formula; symmetry; case; functional; remark; result; measured
NiCo4Pd; P2/m; -; DFT (PBEsol); -; volume per atom 11.2 A^3/atom; -
NiNbTe; P3m1, trigonal; -; rVV10; -; "density 8.027 g/cm³; average nearest-neighbor distance ⟨dNN⟩ 2.549 Å; lattice parameter a 4.087 Å; c-axis lattice parameter 3.993 Å; average distance from the Nb site to its 3 nearest neighbors 2.468 Å"; -
LaCuSb; P63/mmc; -; r2SCAN meta-GGA; -; "average DOS within approximately ±0.2 eV of the Fermi level 0.771 states/eV per atom; direction-averaged Drude plasma frequency 3.143 eV; bare in-plane plasma frequency ωp,ab 3.414 eV; ωp ∥ c 2.516 eV; product of resistivity and electron mean free path, averaged over directions 17.54 10⁻¹⁶ Ω m²; ρλ figure of merit for basal-plane transport 15.87 10⁻¹⁶ Ω m²"; -
GeBiF5; C2/c, monoclinic; same cell size and shape as SnBiF5; PBEsol+D3(BJ); -; calculated smallest direct gap 2.798 eV; -
SiCl2; Pnma, orthorhombic; -; rev-vdW-DF2; -; volume per atom 27.1 A^3/atom; SiCl2 (C2/c): volume = 30.35 Å³/atom (293 K, diffraction)
Al5P3As2; R3m, rhombohedral; -; r2SCAN meta-GGA; -; directionally averaged hole effective mass (harmonic mean) 0.377 mₑ; -
Na2ThBr6; P-31m; -; MACE-MPA-0+D3(BJ) (machine-learned potential); -; "Hill-averaged shear modulus GH 6.65 GPa; aggregate Young's modulus Y (VRH) 16.86 GPa; c11 24.85 GPa; c12 6.71 GPa; c13 5.62 GPa; c33 23.10 GPa"; -
K2TlAsI6; R3, rhombohedral; -; r2SCAN meta-GGA; -; "density 4.187 g/cm³; average nearest-neighbor distance ⟨dNN⟩ 3.070 Å; lattice parameter a 8.502 Å; c-axis lattice parameter 21.27 Å; I-site bond distance averaged over the first neighbor shell 2.893 Å"; -
TiAu2; I4/mmm, tetragonal; +1.6% [100] uniaxial strain; MACE-MPA-0 (machine-learned potential); without LO-TO splitting; highest optical phonon frequency at Γ 200 cm⁻¹; -
Mg4HgS5; R3m; -; DFT (PBEsol); -; "c13 40.34 GPa; c33 91.63 GPa; c44 15.24 GPa; Poisson's ratio (Voigt–Reuss–Hill average) 0.364; polycrystalline longitudinal sound velocity 4.965 km s⁻¹; S-wave velocity of the polycrystalline material 2.295 km s⁻¹"; -
CdAlBiTe; R3m, rhombohedral; -; PET-OMAD-S (machine-learned potential); -; "wavenumber of the lowest-lying optical phonon at the Brillouin zone centre (negative if imaginary) 31.04 cm⁻¹; lattice thermal conductivity at room temperature, averaged over x, y and z 5.437 W/m·K; phonon thermal conductivity perpendicular to the c-axis at room temperature 5.530 W/m·K; lattice thermal conductivity in the c direction at room temperature 5.252 W/m·K; mean κ_lat of the monoisotopic crystal at room temperature 5.498 W/m·K"; -
Na2SnZrSe4; P2/m; -; DFT-LDA; -; wavenumber of the lowest-lying optical phonon at the Brillouin zone centre (negative if imaginary) 54.86 cm⁻¹; -
WMoPt2; Pmm2; -; MACE-MPA-0 (machine-learned potential); -; wavenumber of the lowest-lying optical phonon at the Brillouin zone centre (negative if imaginary) 81.26 cm⁻¹; -
Ta4CoSi; I422; -; DFT (PBEsol); -; "average DOS within approximately ±0.2 eV of the Fermi level 0.890 states/eV per atom; Hill-averaged shear modulus GH 104.9 GPa; aggregate Young's modulus Y (VRH) 273.7 GPa; c11 356.3 GPa; c12 192.1 GPa; c13 158.8 GPa"; -
TlInCl3; R3, rhombohedral; -0.75% (0001) biaxial strain; DD-r²SCANH; -; calculated smallest direct gap 3.936 eV; -
Mg5HgO6; P2/m, monoclinic; -; r2SCAN meta-GGA; -; volume per atom 10.2 A^3/atom; -
PdCuSc2; Fm-3m, cubic; same cell size and shape as PdCuAl2; DFT-LDA; -; "average DOS within approximately ±0.2 eV of the Fermi level 0.670 states/eV per atom; mean magnitude of the group velocity on the Fermi surface 4.925 10⁵ m/s"; -
Cd3ZnSTe3; R3m; +1.5% biaxial strain in the (11-20) plane; r2SCAN meta-GGA; -; wavenumber of the lowest-lying optical phonon at the Brillouin zone centre (negative if imaginary) 25.80 cm⁻¹; -
Mg2SnGeS6; R3, rhombohedral; -; MS2; -; directionally averaged hole effective mass (harmonic mean) 0.780 mₑ; -
HgZn3Se4; P3m1, trigonal; -; HSE06 hybrid DFT; -; calculated E_gap 1.22 eV; -
AlB2-type NbB2; P6/mmm, hexagonal; +1.6% (10-10) biaxial strain; vdW-DF3-opt2; without LO-TO splitting; highest optical phonon frequency at Γ 801 cm⁻¹; -
Pb3Zn3Te4Se2; P1, triclinic; -; rVV10; -; ΔEf -0.28 eV per atom; -
ZrTi2NbN4; P4/mmm; -; SevenNet-0 (machine-learned potential); without LO-TO splitting; highest optical phonon frequency at Γ 586 cm⁻¹; -
Au2SnSb2; C2/m, monoclinic; -; HSE06 hybrid DFT; -; volume per atom 24.0 A^3/atom; -